We ran PBE+D3(BJ) on S8Sn3Zr (C2/m) and found that its theoretical E_g^dir is 0.695 eV.
We ran HSE on alpha-SeSn (Pnma) and found that its theoretical E_g^dir is 1.294 eV. Measurements on SeSn (Pnma) find a smallest direct gap of 1.07 eV (orthorhombic (GeS-type, Pnma), single crystal, 20 K, photoreflectance).